rVV10 gives SnGeSb₂Te₅ (space group R3m, no. 160) a volume of 33.5 Å³ per atom.

PBEsol predicts that Au3VS3Se (space group R3m) has a volume of 24.5 Å³ per atom.

PBEsol gives CSi3 (space group Cm) a volume of 14.4 Å³ per atom.

HSE06 gives Ta₄Rh₃Au₅ (space group Cm, no. 8) a volume of 16.4 Å³ per atom.

GFN1-xTB (tight binding) gives W2Mo2S7Se (space group P3m1) (remark: doubtful: it relaxed to a cell whose proportions differ from the given one's by over 8%) a volume of 17.5 Å³ per atom.

r2SCAN predicts that Ag₄TiGeS₆ (space group P1, no. 1) has a volume of 22.4 Å³ per atom.

r²SCAN+D3(BJ) predicts that VMoS₃Se (space group P1, no. 1) has a volume of 18.0 Å³ per atom.

r2SCAN predicts that YCoAl₂ (space group Cmcm, no. 63) has a volume of 17.6 Å³ per atom.

r²SCAN+rVV10 predicts that Hf₄Nb₄InSn (space group Cmmm, no. 65) has a volume of 20.0 Å³ per atom.

HSE06 predicts that Cd₂Zn₂Se₃Te (space group C2, no. 5) has a volume of 27.3 Å³ per atom.

r2SCAN predicts that Cu2PSe4 (space group I-42m) has a volume of 22.5 Å³ per atom.

HSE06 gives Cu₃PSe₄ (copper selenophosphate) (space group P-43m, no. 215) (ε_biax = -1% in the (001) plane) a volume of 20.6 Å³ per atom. Experimentally, unstrained Cu3PSe4 (Pmn21) has a volume of 20.39 Å³/atom (diffraction).